Formula & Space group & Theory & Remark & Result & measured \\
\hline
orthorhombic LiOs3Si3Zr2(131) & Amm2 & PET-MAD, on structures that it relaxed and DFT didn't & on the Si side of (131), nearest to Os and Si & ΔE‡(N2* dissociation, MLIP//MLIP) 1.02 eV; transition-state energy for N2 dissociation (MLIP energies and geometries) -0.21 eV; co-adsorption energy of neighbouring N2 fragments from a machine-learning interatomic potential at its own optimised geometries -2.76 eV & - \\
Li3SbO3 & R-3 & r2SCAN meta-GGA & - & mean atomic volume 14.2 Å³ per atom & - \\
δ-NbNi3 & - & r2SCAN meta-GGA & - & mean atomic volume 12.0 Å³ per atom & volume = 12.44 Å³/atom (diffraction) \\
monoclinic CuLiO2 & C2/m & HSE06 hybrid DFT & - & calculated band gap 2.32 eV & - \\